monoclinic C2 N2 Ni1 S2 (space group C2/m) was studied in DFT-HSE06, where its calculated band gap equals 2.8 eV. Experimentally, C2 N2 Ni1 S2 (C2/m) has a band gap of 2.5 eV (powder, diffuse reflectance). monoclinic Ba1 Bi1 In2 Sb1 (space group P2/m) was studied in r2SCAN+rVV10 (remark: without spin-orbit coupling), where its calculated band gap equals 0.1 eV. rhombohedral Ag1 Ba2 O5 Ta1 (space group R3) was studied in DFT-r2SCAN, where its calculated band gap equals 2.5 eV. Within DFT-r2SCAN, triclinic C1 S4 Sc4 (space group P-1) is found to have a calculated band gap of 0.0 eV. MnP-type FeP was studied in DFT-r2SCAN, where its calculated band gap equals 0.0 eV. Co2Pd5TlAs2 (space group I4/mmm) was studied in DFT-r2SCAN, where its calculated band gap equals 0.0 eV. Within DFT-HSE06, BaPoO3 (space group R3c) is found to have a calculated band gap of 2.9 eV. Within r2SCAN+rVV10, orthorhombic Nb2 S4 V1 (space group Pmma) is found to have a calculated band gap of 0.2 eV. Within r2SCANh, KGeH3 (space group Pnma) is found to have a calculated band gap of 3.5 eV. rhombohedral Ca1 Cu1 Li3 S3 (space group R3m) was studied in DFT-HSE06, where its calculated band gap equals 3.2 eV. Within DFT-r2SCAN, ZrCo2Rh5 (space group P4/mmm) is found to have a calculated band gap of 0.0 eV. Cr2Te3 (space group P-31c) was studied in DFT-r2SCAN, where its calculated band gap equals 0.0 eV. Within DFT-HSE06, trigonal Bi2 Mg4 O9 (space group P-3c1) is found to have a calculated band gap of 2.9 eV. Within HSE06+D3, Sc2Ti3Sb2S12 (space group C2/m) is found to have a calculated band gap of 0.8 eV. orthorhombic Hf2 Si1 (space group Pnma) was studied in DFT-r2SCAN, where its calculated band gap equals 0.0 eV. Cs2Ba2Te3 (space group I4/mmm) was studied in GW (G0W0 from HSE06), where its calculated band gap equals 2.8 eV. Within DFT-HSE06, monoclinic Co1 O4 Te1 (space group P2<sub>1</sub>/c) is found to have a calculated band gap of 1.8 eV. In experiments on it, the band gap is 2.42 eV (dirutile-type monoclinic, optical absorption spectroscopy). SnSi3 (space group P63/mmc) was studied in DFT-r2SCAN, where its calculated band gap equals 0.0 eV. monoclinic Cd2 O7 P1 V1 (space group P2<sub>1</sub>) was studied in DFT-r2SCAN, where its calculated band gap equals 3.3 eV. Within GW (G0W0 from r2SCAN), rhombohedral Ba1 F12 V2 (space group R-3m) is found to have a calculated band gap of 6.7 eV. tetragonal K1 Mo2 Na1 O6 (space group P4/mmm) was studied in DFT-HSE06, where its calculated band gap equals 0.0 eV. Within DFT-r2SCAN, tetragonal Fe4 La1 Si4 Sr1 (space group P4/mmm) is found to have a calculated band gap of 0.0 eV. Within DFT-r2SCAN, PdSi6 (space group Pmm2) is found to have a calculated band gap of 0.0 eV. Within DFT-r2SCAN, rhombohedral Ag1 Ca1 Se2 (space group R3m) is found to have a calculated band gap of 0.0 eV. Within DFT-HSE06, TlLaO3 (space group Pnma) is found to have a calculated band gap of 2.0 eV. Within r2SCAN+rVV10, monoclinic Ag2 O6 Sn1 Ti1 (space group P2/m) is found to have a calculated band gap of 0.3 eV. monoclinic Ca2 Gd2 O5 (space group C2/m) was studied in DFT-r2SCAN, where its calculated band gap equals 4.2 eV. tetragonal Ca1 Mn1 O4 Se1 (space group P4/mmm) was studied in r2SCAN+U, where its calculated band gap equals 1.2 eV. trigonal In2 N3 Sc1 (space group P3m1) was studied in DFT-r2SCAN, where its calculated band gap equals 0.2 eV. orthorhombic In2 Nb1 Ru1 Sn3 (space group Pmm2) was studied in DFT-r2SCAN, where its calculated band gap equals 0.0 eV. rhombohedral Fe1 O3 V1 (space group R-3) was studied in DFT-HSE06, where its calculated band gap equals 1.6 eV. Within DFT-HSE06, orthorhombic Co1 Li2 O12 P4 (space group Pbcn) is found to have a calculated band gap of 5.0 eV.